Simulation summary

Compound  Space group  Case  Functional  Result  observed
AlIn2As2Sb  #156  -  SevenNet-0 (machine-learned potential)  elastic constant C44 13.43 GPa; Poisson's ratio (Hill average) 0.344; Vickers hardness (empirical estimate) 2.434 GPa; longitudinal speed of sound in a polycrystal 3.703 km/s; transverse speed of sound in a polycrystal 1.807 km/s; elastic Debye temperature 195.3 K  -
Sn2SSe  #166  at the lattice parameters of Pb2SSe  MACE-MPA-0 (machine-learned potential)  elastic constant C44 25.83 GPa; Poisson's ratio (Hill average) 0.262; longitudinal speed of sound in a polycrystal 3.488 km/s; transverse speed of sound in a polycrystal 1.982 km/s; elastic Debye temperature 214.2 K  -
beta-Si3N4  -  -  PET-OMat-S (machine-learned potential)  elastic constant C44 95.12 GPa; Poisson's ratio (Hill average) 0.282; Vickers hardness (empirical estimate) 17.79 GPa; longitudinal speed of sound in a polycrystal 11.13 km/s; transverse speed of sound in a polycrystal 6.130 km/s; elastic Debye temperature 925.4 K  C44 = 106 GPa (β, pressureless sintered polycrystal, single-crystal constants derived from X-ray elastic constants via Kröner model, X-ray diffraction), Poisson's ratio = 0.27 (ceramic, hot-pressed, 99-100% dense), Vickers hardness = 16 GPa (β), longitudinal speed of sound = 10600 m/s (β, ceramic, sintered, acicular grains in fine-grained matrix); Si3N4 (cubic spinel (gamma), Fd-3m): transverse speed of sound = 7.84 km/s (ceramic, Brillouin scattering); Si3N4 (phase not stated): Debye temperature = 1248 K
B2 RuTi  #221  -  DFT (r2SCAN)  elastic constant C44 93.38 GPa; Poisson's ratio (Hill average) 0.280; longitudinal speed of sound in a polycrystal 6.747 km/s; transverse speed of sound in a polycrystal 3.728 km/s; elastic Debye temperature 507.5 K  -
Al2InScO6  #164  -  MACE-MPA-0 (machine-learned potential)  elastic constant C44 125.4 GPa; Poisson's ratio (Hill average) 0.283; longitudinal speed of sound in a polycrystal 8.159 km/s; transverse speed of sound in a polycrystal 4.487 km/s; elastic Debye temperature 670.8 K  -
InYAl2N4  P-42m  -  PET-OMat-S (machine-learned potential)  elastic constant C44 64.10 GPa; Poisson's ratio (Hill average) 0.322; longitudinal speed of sound in a polycrystal 6.834 km/s; transverse speed of sound in a polycrystal 3.504 km/s; elastic Debye temperature 488.9 K  -
Al3NPAs  #156  -  MACE-MPA-0 (machine-learned potential)  elastic constant C44 33.25 GPa; Poisson's ratio (Hill average) 0.340; Vickers hardness (empirical estimate) 5.026 GPa; longitudinal speed of sound in a polycrystal 6.641 km/s; transverse speed of sound in a polycrystal 3.267 km/s; elastic Debye temperature 418.1 K  -
TaNbTe8  P422  -  MACE-MPA-0 (machine-learned potential)  elastic constant C44 22.91 GPa  -
La2GeI2  #166  -  MACE-MPA-0+D3(BJ) (machine-learned potential)  elastic constant C44 8.94 GPa; Poisson's ratio (Hill average) 0.290  -
AlSbFe2O6  R3  -  PET-OMat-S (machine-learned potential)  elastic constant C44 73.06 GPa; Poisson's ratio (Hill average) 0.300; longitudinal speed of sound in a polycrystal 7.094 km/s; transverse speed of sound in a polycrystal 3.794 km/s; elastic Debye temperature 572.1 K  -
wurtzite InAs  -  -  DFT (r2SCAN)  elastic constant C44 23.02 GPa; Poisson's ratio (Hill average) 0.288; Vickers hardness (empirical estimate) 4.276 GPa; longitudinal speed of sound in a polycrystal 4.146 km/s; transverse speed of sound in a polycrystal 2.264 km/s; elastic Debye temperature 246.0 K  InAs (F-43m): Poisson's ratio = 0.28 (polycrystal), longitudinal speed of sound = 4.28 km/s, transverse speed of sound = 2.35 km/s; InAs (sphalerite, F-43m): microindentation hardness = 330 kgf/mm², Debye temperature = 249 K (0 K)
GaInAl2Se6  #146  -  SevenNet-0+D3(BJ) (machine-learned potential)  elastic constant C44 15.01 GPa; Poisson's ratio (Hill average) 0.385; longitudinal speed of sound in a polycrystal 4.377 km/s; transverse speed of sound in a polycrystal 1.892 km/s; elastic Debye temperature 227.5 K  -